crystal, symmetry, system, method, remark, result, experiment
tetragonal ordered CsI0.5Br0.5, P4/mmm, -, r2SCAN+rVV10, -, magnetic moment per atom 0.00 μB per atom, -
orthorhombic perovskite CaZrS3, -, "ion: Ca, by: vacancy", the learned potential PET-MAD (on structures that it relaxed and DFT didn't), -, "Ca vacancy migration barrier from a machine-learned potential 1.99 eV; 3D percolation barrier for calcium vacancy hopping, computed with a machine-learning force field (MLFF) 2.11 eV", -
rhombohedral IrPt2B2, R-3m, -, DFT-r2SCAN, -, theoretical density 16.61 g/cm³; E_coh 6.38 eV/atom; DOS at EF 0.361 per eV per atom, -
rhombohedral Pt3B12S8 (11-20), R-3m, -, DFT-r2SCAN, -, surface energy γ 0.83 J/m^2, -
delafossite AgScO2, -, -, DFT-HSE06, -, calculated band-gap energy 3.54 eV, "optical gap 3.8 eV (powder, diffuse reflectance)"
tetragonal NaAlSe2, I4/mcm, -, DFT-r2SCAN, -, magnetic moment per atom 0.00 μB per atom, -
SrPb(BO3)2, R-3, start: r²SCAN, GW (G₀W₀@r2SCAN), -, calculated band-gap energy 4.38 eV, -
tetragonal Nb2OsB2 (212), P4/mnc, -, DFT-r2SCAN, -, workfunction 4.34 eV, -
tetragonal RbBa2TaO5, I4/mcm, -, DFT-r2SCAN, -, atomic volume 19.1 Å³ per atom, -
10^19.8 cm⁻³ Zr-doped MoTe2 from growth at 800 °C and anion share 0.76, -, -, VASP (PBEsol), "in holes, at the solubility limit", doping limit in cm⁻³ (log10) 18.70, -
10^18.4 cm⁻³ Nb-doped WS2 from growth at 900 °C and anion share 0, -, -, VASP (PBEsol with hybrid band edges), -, log10 hole carrier concentration (cm-3) 17.27; supersaturation expressed as a chemical potential difference -0.590 eV, -
rhombohedral ZnGa7Te8, R3m, -, DFT-r2SCAN, -, ΔHf -0.41 eV/atom, -
orthorhombic Ba2CuO2Br, Pmmn, -, r2SCAN+rVV10, -, theoretical density 4.91 g/cm³; formation energy ΔEcp relative to the most competing phases 55 meV per atom; E_coh 4.85 eV/atom, -
monoclinic ZrNF, P21/c, gap: HSE06, the Bethe-Salpeter equation (on r2SCAN's bands), -, "BSE-calculated electron–hole binding energy of the lowest-lying spin-singlet exciton 0.430 eV; first bright exciton energy above S1 0.000 meV; total oscillator strength per unit volume of the lowest-energy bright exciton 0.28 per nm³; f_osc (first bright exciton, optimal polarization) 0.8 per nm³; exciton singlet–triplet splitting 83.3 meV", -
monoclinic NbOCl3 (22-1), Cc, -, r2SCAN+rVV10, -, surface energy γ 0.19 J/m^2, -
matlockite-type PbIF (001), -, -, r2SCAN+rVV10, -, ionization potential 6.69 eV, -
"GaN supercell containing an additional 1 In, 2 N and 1 Si and lacking 2 Ga (net charge +1, configuration 05411b)", -, -, our DFT code (PBEsol), -, net change in energy since the start -1.31 eV, -
orthorhombic Cs2SnCl4, Aea2, -, DFT-HSE06, -, calculated band-gap energy 3.47 eV, -
tetragonal MnCu5Be2, P4/mmm, -, DFT-r2SCAN, -, theoretical density 7.40 g/cm³; formation energy ΔEcp relative to the most competing phases 35 meV per atom; E_coh 3.84 eV/atom; DOS at EF 0.30 per eV per atom, -
cubic PdCu7, Fm-3m, -, DFT-PBE, -, atomic volume 12.4 Å³ per atom, -
Y2ThPd, Pnma, -, DFT-r2SCAN, -, magnetic moment per atom 0.00 μB per atom, -
"Al2O3: α-Al2O3 with 1 O and 4 H added, in charge state +2, structure fd9da9", -, -, our DFT code (PBEsol), -, net change in energy since the start -2.09 eV, -
trigonal NaLiBa2V2O8, P-3m1, -, DFT-r2SCAN, -, atomic volume 15.1 Å³ per atom, -
tetragonal Ti2IrCuSn2 (101), I-42d, -, DFT-r2SCAN, may be polar, surface energy γ 1.90 J/m^2, -
dimerized Si surface functionalized as H3CO–Si–Si–OH, -, -, DFT-PBE, -, destabilization energy from strain and crowding 0.13 eV per dimer, -
orthorhombic PdBi, Cmcm, -, DFT-r2SCAN, -, atomic volume 21.5 Å³ per atom, PdBi (P63/mmc): volume 22.04 Å³/atom (diffraction)
hexagonal Sc2O2Se (10-10), P63/mmc, -, DFT-r2SCAN, -, χ (same functional as the slab calculation) 3.89 eV; ionization potential (same functional as the slab calculation) 5.38 eV, -
trigonal EuSn2Sb2, P-3m1, -, r2SCAN+rVV10, -, ΔHf -0.44 eV/atom, -
"SiC: 4H-SiC with 2 C added and 1 Si removed, structure cc91e6", -, -, our DFT code (PBEsol), -, net change in energy since the start -3.55 eV, -
tetragonal Na2TaIrSb2 (001), P-4m2, -, r2SCAN+rVV10, -, workfunction 2.40 eV, -
hexagonal CaCuSi, P63/mmc, -, DFT-r2SCAN, -, theoretical density 3.63 g/cm³; formation energy ΔEcp relative to the most competing phases 15 meV per atom; E_coh 3.97 eV/atom; DOS at EF 0.81 per eV per atom, -
GeClF3, R3m, -, DFT-HSE06, -, "calculated smallest direct band-gap energy Eg,dir 6.33 eV", -